First-principles data

[r²SCAN] cubic iron monogermanide: cell volume per atom = 13.2 Å^3/atom; vs observed: volume = 12.89 Å³/atom (diffraction)
[r²SCAN] FePd (iron palladium) (Pmmm): cell volume per atom = 13.7 Å^3/atom
[HSE] Na2AgAlP2 (Ibam): cell volume per atom = 19.7 Å^3/atom
[r²SCAN] LiCuSi (Fmmm): cell volume per atom = 13.3 Å^3/atom
[r²SCAN] La3Pd2Sn3 (Cmcm): cell volume per atom = 26.6 Å^3/atom
[r2SCAN+D4] Si4H9Cl5 (P1): cell volume per atom = 19.1 Å^3/atom
[GGA-PBE] cubic perovskite CsCaF3 (Pm-3m): cell volume per atom = 19.2 Å^3/atom
[GGA-PBE] VMoC2 (P63/mmc): cell volume per atom = 9.7 Å^3/atom
[r2SCAN+rVV10] ZrNb4 (P4/nmm): cell volume per atom = 18.9 Å^3/atom
[r2SCAN+rVV10] BiCdO2Cl (Amm2): cell volume per atom = 18.8 Å^3/atom; vs observed: BiCdO2Cl (P21/m): volume = 18.65 Å³/atom (293 K, diffraction)
[r2SCANh] LaYI3Cl3 (P-6): cell volume per atom = 31.0 Å^3/atom
[r2SCAN+rVV10] Cs2CuO2 (Immm): cell volume per atom = 19.3 Å^3/atom; vs observed: Cs2CuO2 (I4/mmm): volume = 23.03 Å³/atom (diffraction)
[r²SCAN] UIrPtSi2 (P4/nmm): cell volume per atom = 17.0 Å^3/atom
[r²SCAN] TaCo2 (Fd-3m), NSP calculation: cell volume per atom = 12.3 Å^3/atom; vs observed: TaCo2 (Fd-3m): volume = 12.59 Å³/atom (diffraction)
[r2SCAN+rVV10] Cd3Si13P12Cl10 (P31m): cell volume per atom = 23.7 Å^3/atom
[GGA-PBE] β-cristobalite-type germanium(IV) oxide (I-42d): cell volume per atom = 16.8 Å^3/atom; vs observed: GeO2 (P42/mnm): volume = 9.26 Å³/atom (diffraction)